Within r2SCAN meta-GGA, B2 EuS is found to have a site moments (Eu) of 6.88 μB and a site moments (S) of -0.07 μB. Experimentally, C6H2Br2ClF (P21/c) has a volume of 15.79 Å³/atom (173 K, diffraction). Within r²SCAN+rVV10, monoclinic C6H2Br2ClF in P21/c is found to have a volume of 15.1 Å³ per atom. tetragonal Zn2AgRh in P4/mmm was studied in r2SCAN meta-GGA, where its electrons per atom (filled shells, Rh 4d) equals 8.8, its band centre from the Fermi level (filled shells, Rh 4d) equals -2.35 eV, its electrons per atom (filled shells, Ag 4d) equals 9.9, its band centre from the Fermi level (filled shells, Ag 4d) equals -5.42 eV, its electrons per atom (filled shells, Zn 3d) equals 10 and its band centre from the Fermi level (filled shells, Zn 3d) equals -7.44 eV. Bi2(SeO3)3 in P21/c was studied in r2SCAN meta-GGA, where its shear modulus equals 21.0 GPa, its Young's modulus equals 50.7 GPa, its Poisson ratio equals 0.21, its density equals 6.07 g/cm³, its hydrostatic bulk modulus equals 27.7 GPa and its universal anisotropy index equals 1.4. Within r2SCAN meta-GGA, orthorhombic Au10Pt2Sr in Fmmm is found to have a states at Fermi level with spin-orbit coupling of 0.26 per eV per atom. monoclinic C9H14O5 in P21 was studied in r²SCAN+rVV10, where its electron mass (along b) equals 8.9 m_e and its electron mass (along a) equals 36 m_e. tetragonal VScGe in P4/nmm was studied in r2SCAN meta-GGA, where its electrons per atom (filled shells, Ge 4p) equals 3.4 and its band centre from the Fermi level (filled shells, Ge 4p) equals -2.83 eV. C10H20Br2GeS4 in P2/c was studied in r²SCAN+rVV10, where its electron mass (along b) equals 0.51 m_e, its electron mass (at 2° from the normal to the bc plane) equals 2.5 m_e and its electron mass (at 2° from c) equals 3.1 m_e. monoclinic Cu2La2O5 in Cc was studied in r²SCAN+U, where its energy above hull equals 72 meV/atom and its density equals 6.74 g/cm³. orthorhombic PdSr2Ge in Amm2 was studied in r2SCAN meta-GGA, where its interband ε2 (3 eV) equals 9.5 and its interband ε2 (5 eV) equals 4.6. tetragonal GaIrRhTa in I-4m2 was studied in r2SCAN meta-GGA, where its field gradient Vzz (Ga) equals 2.77 ×10²¹ V/m², its field gradient's asymmetry (Ga) equals 0.00, its quadrupole coupling size (Ga) equals 11.4 MHz and its highest NQR line (Ga) equals 5.72 MHz. orthorhombic Cr4Mo3W in Pmmm was studied in r2SCAN meta-GGA, where its interband ε2 (3 eV) equals 29 and its interband ε2 (5 eV) equals 17. ScTaCoRu in P4mm was studied in r2SCAN meta-GGA, where its mean interband ε2 from 800 to 2500 nm equals 15. tetragonal ZnSrSb2 in I4/mmm was studied in r²SCAN+rVV10, where its electrons per atom (filled shells, Zn 3d) equals 10, its band centre from the Fermi level (filled shells, Zn 3d) equals -7.94 eV, its electrons per atom (filled shells, Sb 5s) equals 1.8, its band centre from the Fermi level (filled shells, Sb 5s) equals -9.31 eV, its electrons per atom (filled shells, Sb 5p) equals 4.2 and its band centre from the Fermi level (filled shells, Sb 5p) equals -2.63 eV. Within r²SCAN+U, rhombohedral CoCuO3 in R-3 is found to have an energy of formation of -0.92 eV per atom. Within r²SCAN+U+rVV10, RbAgCoCl4 in P21/m is found to have a volume of 25.8 Å³ per atom. monoclinic Sc6SiTe5 in C2/m was studied in r2SCAN meta-GGA, where its elastic constant (C11) equals 106 GPa, its elastic constant (C12) equals 32.7 GPa, its elastic constant (C13) equals 40.3 GPa, its elastic constant (C22) equals 105 GPa, its elastic constant (C23) equals 41.4 GPa and its elastic constant (C33) equals 98.9 GPa. tetragonal AgAcOSe in P4/nmm was studied in r2SCAN meta-GGA, where its energy of formation equals -2.22 eV per atom. C28H32N6 in P-1 was studied in r²SCAN+rVV10, where its bulk over shear modulus equals 2.31, its longitudinal sound speed equals 3.73 km/s, its transverse sound speed equals 1.96 km/s, its mean sound speed equals 2.19 km/s, its Debye temperature equals 313 K and its minimum lattice thermal conductivity equals 0.98 W/(m K). Ni5Ir in P-62m was studied in r2SCAN meta-GGA, where its shear modulus equals 92.6 GPa, its Young's modulus equals 246 GPa, its Poisson ratio equals 0.33, its density equals 11.9 g/cm³, its hydrostatic bulk modulus equals 241 GPa and its universal anisotropy index equals 0.43. Gd2H2IBr3 in P3m1 was studied in r²SCAN+rVV10, where its sizes of spin moments (with spin-orbit coupling, Gd) equals 6.84 μB. orthorhombic AlZn2Ag3 in Cmmm was studied in r2SCAN meta-GGA, where its energy of formation equals -0.03 eV per atom. Within r²SCAN+rVV10, LiYUSe4 in Imma is found to have an electron mass (along c) of 3.6 m_e, an electron mass (along b) of 4.5 m_e and an electron mass (along a) of 7.0 m_e. GdBiO4 in C2/c was studied in r²SCAN shifted to the HSE06 gap, where its calculated onset above band gap equals 0.16 eV, its onset of direct absorption at 10 per μm equals 3.07 eV, its direct absorption at 589 nm equals 0.00 per μm and its efficiency of an ideal solar cell 0.5 μm thick by direct absorption equals 14.0 %. cubic Al10Ta in Fd-3m was studied in r2SCAN meta-GGA, where its elastic constant (C11) equals 128 GPa, its elastic constant (C12) equals 78.5 GPa and its elastic constant (C44) equals 72.0 GPa. Within r2SCAN meta-GGA, orthorhombic RhRu2YB2 in Cmmm is found to have a mean Bader charge (Y) of 1.69 e, a mean Bader charge (Ru) of -0.38 e, a mean Bader charge (Rh) of -0.48 e and a mean Bader charge (B) of -0.23 e. CuInW2O8 in C2/c was studied in r2SCAN meta-GGA, where its hydrostatic bulk modulus equals 132 GPa. Within r2SCAN meta-GGA, orthorhombic FeY2B6 in Pbam is found to have a colour CIELAB (L*) of 73, a colour CIELAB (a*) of 0.00, a colour CIELAB (b*) of 2 and a colour CIELAB (C*) of 2. rhombohedral FeNi2AsO6 in R3 was studied in r²SCAN+U, where its energy above hull equals 53 meV/atom and its density equals 5.88 g/cm³. MnIn4 in Im-3m was studied in r2SCAN meta-GGA, where its energy of formation equals -0.04 eV per atom. Within r²SCAN+rVV10, orthorhombic Ga3Cl7 in Pna21 is found to have a gap slope with pressure of -69.5 meV/GPa, a calculated gap slope with log volume of 0.81 eV, a calculated least direct gap slope with log volume of 0.75 eV and a hydrostatic bulk modulus of 11.7 GPa. rhombohedral IrRh2Ba3O9 in R-3m was studied in r2SCAN meta-GGA, where its site moments (Rh) equals 0.15 μB and its site moments (Ir) equals 0.13 μB.